hcp In (P6₃/mmc, hexagonal) by GGA-PBEsol → cell volume per atom 25.8 Å3/atom; vs expt.: In (I4/mmm): volume 26.14 Å³/atom (diffraction)
Ge₂TiV (Pmmm, orthorhombic) by GGA-PBE → cell volume per atom 15.4 Å3/atom